CrSiF₆·4H₂O (P2₁/c); r2SCAN+U+rVV10; atomic volume: 9 Å³/atom
PuScAcO₆ (P3̄1c); r2SCAN+U; atomic volume: 16 Å³/atom
C₁₃H₁₆S₅ (P2₁); r2SCAN+rVV10; atomic volume: 11 Å³/atom
Hf₄AuN₂S (P6̄m2); DFT-r2SCAN; atomic volume: 15 Å³/atom
Pd₆TaHf (P6₃/mmc); DFT-r2SCAN; atomic volume: 15 Å³/atom
Mo₆TaHf (Amm2); DFT-r2SCAN; atomic volume: 16 Å³/atom
Al₂ZnAg (R3m); DFT-r2SCAN; atomic volume: 16 Å³/atom
Zn₁₆AuSc₂ (R3m); DFT-r2SCAN; atomic volume: 15 Å³/atom
PtIrLa₄I₂ (P2/m); r2SCAN+rVV10; atomic volume: 32 Å³/atom
PdY₂Te₃ (Pnma); r2SCAN+rVV10; atomic volume: 27 Å³/atom
Y2CuSi (P21/m); DFT-r2SCAN; atomic volume: 22 Å³/atom
Al₈La₃Ca (P3m1); DFT-r2SCAN; atomic volume: 22 Å³/atom
ZnAu₄ (I4/m); DFT-r2SCAN; atomic volume: 17 Å³/atom
InZn₂La (Cmcm); DFT-r2SCAN; atomic volume: 22 Å³/atom
Cs₄HBr₂Cl (P2/m); r2SCAN+rVV10; atomic volume: 42 Å³/atom
Sn₃PdLa₂ (Cm); DFT-r2SCAN; atomic volume: 27 Å³/atom
Ir₄NiW₅ (P4/mmm); DFT-r2SCAN; atomic volume: 15 Å³/atom
Sc2Mg2Ag2CdTl (P-4m2); DFT-r2SCAN; atomic volume: 20 Å³/atom
Ni₈GeAs₂ (C2/m); DFT-r2SCAN; atomic volume: 12 Å³/atom
AuMg₂Ge (P4/mmm); DFT-r2SCAN; atomic volume: 18 Å³/atom
Rb2TlNpCl6 (P21/c); r2SCAN+U; atomic volume: 35 Å³/atom
IrLaSi (P2₁3); DFT-r2SCAN; atomic volume: 22 Å³/atom [observed: volume = 21.47 Å³/atom (diffraction)]
ScZr2TiN4 (P2/m); DFT-r2SCAN; atomic volume: 11 Å³/atom
Y4Rh2Cu (R-3m); DFT-r2SCAN; atomic volume: 23 Å³/atom
C9H10N4O2S (P-1); r2SCAN+rVV10; atomic volume: 9 Å³/atom
Ag₂PtSc (I4/mmm); DFT-r2SCAN; atomic volume: 17 Å³/atom
KNaPt(CN)₄·3H₂O (Cc); r2SCAN+rVV10; atomic volume: 12 Å³/atom [observed: volume = 13.18 Å³/atom (diffraction)]
ZnCo₂Nb₂ (P4/mbm); DFT-r2SCAN; atomic volume: 14 Å³/atom
RhLi₄F₇ (F4̄3m); DFT-r2SCAN; atomic volume: 12 Å³/atom
Sr2AgAu3 (Cm); DFT-r2SCAN; atomic volume: 25 Å³/atom
GdKP₂O₇ (C2); DFT-r2SCAN; atomic volume: 14 Å³/atom
Al₂Cu₄Mg₃ (C2/m); DFT-r2SCAN; atomic volume: 16 Å³/atom